First-principles data

We ran DFT (PBEsol) on ordered InP0.4Sb0.6 in R3m, rhombohedral (-2.25% biaxial strain in the (11-20) plane) and found that its relative change in the (11-20) interplanar spacing is 1.855 %.
We ran DFT (PBEsol) on Co2PCl in P-4m2, tetragonal and found that its magnetization M is 0.47 Bohr magnetons per atom.
When Co3Se4 in Fd-3m (on the lattice of Co3S4) is calculated with PW91, the density of states N(E) averaged over approximately E_F ± 0.4 eV is 0.499 states/eV per atom.
When ordered BeTe0.5Se0.5 in P-4m2, tetragonal is calculated with SevenNet-0 (machine-learned potential), the ΔE_f is -0.58 eV atom⁻¹.
We ran DFT (PBE) on NbVN2 in P3m1 and found that its density of states N(E) averaged over approximately E_F ± 0.2 eV is 0.560 states/eV per atom, its mean carrier speed at the Fermi energy is 2.610 10⁵ m/s, its free-carrier plasma energy averaged over all directions is 3.143 eV, its intraband plasma frequency ω_p (E ∥ ab) is 3.122 eV, its c-axis Drude plasma frequency is 3.184 eV and its bulk resistivity × MFP, directional mean is 15.39 10⁻¹⁶ Ω m².
When BaPbTi2O6 in Amm2, orthorhombic is calculated with MACE-MPA-0+D3(BJ) (machine-learned potential), the lowest q = 0 optical phonon frequency ν_opt (minus sign if imaginary) is 34.08 cm^-1.
When YScInN3 in Cmcm, orthorhombic is calculated with DFT (PBE), the computed band gap E_g is 0.95 eV.
When HfZrSe4 in P-3m1 is calculated with HSE06@PBE, the computed direct band gap is 2.104 eV.
We ran r2SCAN meta-GGA on In2AlAs3 in Pm (-1.2% uniaxial strain along [100]) and found that its direction-averaged hole mass m_h (harmonic mean) is 0.148 m0, its E(ε) − E(0) is 1.074 meV per atom and its tension-positive uniaxial stress is -1.065 GPa.
When Mg6CdO7 in R-3m, rhombohedral is calculated with MACE-MPA-0 (machine-learned potential), the average volume per atom is 10.2 A^3/atom.
When V2Zn9Al3 in P-3m1 is calculated with DFT (PBE), the unit-cell parameter a is 5.477 angstrom and the lattice parameter c is 8.665 angstrom.
We ran DFT-LDA on CoP in P6_3/mmc, hexagonal and found that its average volume per atom is 11.3 A^3/atom. In experiments on CoP (Pnma), the volume is 11.66 Å³/atom (diffraction).
When a nanosheet of ordered W0.5Mo0.5Te2 (+2% biaxial strain in its plane) is calculated with HSE06@PBE, the CBM depth below vacuum is 3.49 eV.
We ran SevenNet-l3i5 (machine-learned potential) on Pd3Bi2Te2 in R-3m and found that its average volume per atom is 22.9 A^3/atom.
We ran DFT (PBEsol) on InGaY2N4 in P-42m, tetragonal and found that its conduction-band effective mass is 0.21 m0.
We ran DFT (PBE) on Fe2OF3 in Pmn21 (remark: not the ground state; doubtful) and found that its density of states N(E) averaged over approximately E_F ± 0.4 eV is 0.654 states/eV per atom, its spin polarization near E_F is -87.31 % and its structural energy difference relative to the Amm2 form is 17.22 meV per atom.
We ran EAM (force field) on PtAu in R-3m and found that its Hill-averaged shear modulus G_H is 45.51 GPa, its Young's modulus (Voigt–Reuss–Hill average) is 125.7 GPa, its stiffness matrix element C11 is 239.6 GPa, its stiffness matrix element C12 is 130.4 GPa, its stiffness matrix element C13 is 138.2 GPa and its stiffness matrix element C33 is 295.5 GPa.
We ran PET-OMat-S (machine-learned potential) on Mg4CdZnO6 in P-3m1 and found that its lowest q = 0 optical phonon frequency ν_opt (minus sign if imaginary) is 71.87 cm^-1.
When α-Si3N4 (+2.4% biaxial strain in the (0001) plane) is calculated with PBE0@PBE, the computed direct band gap is 6.431 eV. In the lab, unstrained Si3N4 (P31c) shows an optical gap of 5.6 eV (powder, diffuse reflectance edge).
We ran DFT (PBEsol) on bct Sn in I4/mmm, tetragonal (started as I4/mmm) and found that its density of states N(E) averaged over approximately E_F ± 0.2 eV is 0.540 states/eV per atom, its mean carrier speed at the Fermi energy is 15.30 10⁵ m/s, its Hill-averaged shear modulus G_H is 12.46 GPa, its Young's modulus (Voigt–Reuss–Hill average) is 34.80 GPa, its total energy relative to the beta-tin structure is 19.79 meV per atom and its ν_VRH is 0.396. In the lab, Sn (I41/amd) shows a shear modulus of 19 GPa (single crystal), a Young's modulus of 55 GPa (298 K) and a Poisson's ratio of 0.36.
When RuCo3Si8 in Cmmm is calculated with GFN1-xTB (tight binding) (remark: without LO-TO splitting), the highest optical phonon frequency at Γ is 407 cm^-1.
When In3GaScN5 in R3m, rhombohedral is calculated with PET-OMat-S (machine-learned potential), the bulk modulus is 128 GPa.
We ran r2SCAN meta-GGA on HfWTi2O8 in Imm2, orthorhombic (remark: doubtful: the average over energy may be far from the value at the Fermi level itself, and can even change the other way) and found that its density of states N(E) averaged over approximately E_F ± 0.4 eV is 0.281 states/eV per atom and its spin polarization near E_F is 74.37 %.
When MgTa2O6 in P4_2/mnm, tetragonal (+2.4% uniaxial strain along [001]) is calculated with HSE06@PBE, the computed direct band gap is 4.829 eV. Experimentally, MgTa2O6 (P42/mnm) has an optical gap of 4.28 eV (at an unstated temperature, from the absorption edge in transmission, on a single crystal).